Calculated properties

Mg6Pd3Sn (Cmmm)
functional: DFT-r2SCAN
density: 5.02 g/cm³
energy above competing phases: 52 meV/atom
cohesive energy: 3.05 eV/atom
states at Fermi level: 0.29 per eV per atom

GeMg3N4Sr (P4_2/m)
functional: DFT-r2SCAN
formation energy: -0.9 eV/atom

diantimony trisulfide (R-3m)
functional: rev-vdW-DF2
volume: 24 Å³/atom
lab value: Sb2S3 (Pnma): volume 24.33 Å³/atom (225 K, diffraction)

Bi4GeSe7(10-12) slab (P-3m1)
functional: r2SCAN+rVV10
surface energy: 0.5 J/m2

La2OSb (P4/nmm)
functional: Eliashberg theory (on r2SCAN's linear response, with PBEsol's spin-orbit correction)
product of λ and the phonons' mean square energy in r2SCAN, with any correction for spin-orbit coupling: 180 meV²
logarithmic mean energy of the phonons that couple in r2SCAN, with any correction for spin-orbit coupling: 13.1 meV

Ba6Gd2O18W3 (R-3)
functional: DFT-r2SCAN
volume: 15 Å³/atom

IrCdBi (F-43m)
functional: r2SCAN+rVV10
bulk modulus: 114 GPa

Bi2CaO6 (P-31m)
functional: DFT-r2SCAN
calculated least direct gap: 1.85 eV

Mn2FeAg2 (P4/nmm)
functional: DFT-r2SCAN
resistivity times mean free path: 17.6 10⁻¹⁶ Ω m²
resistivity times mean free path, along the best axis: 12.9 10⁻¹⁶ Ω m²
resistivity times mean free path, along the worst axis: 64.6 10⁻¹⁶ Ω m²
spin polarisation of the current, negative for the minority spin: 0.00 %

ScMgB4 (P6/mmm), spin-orbit: if heavy
functional: DFT-r2SCAN
resistivity at 300 K of a square wire 8 nm wide in r2SCAN, with any correction for spin-orbit coupling: 24.7 μΩ cm

Fe7Ru2Si9(0001) slab (P-3m1), no spin
functional: DFT-r2SCAN
surface energy: 1.9 J/m2

Ca2Ga8Pt9 (R-3m)
functional: DFT-r2SCAN
formation energy: -0.8 eV/atom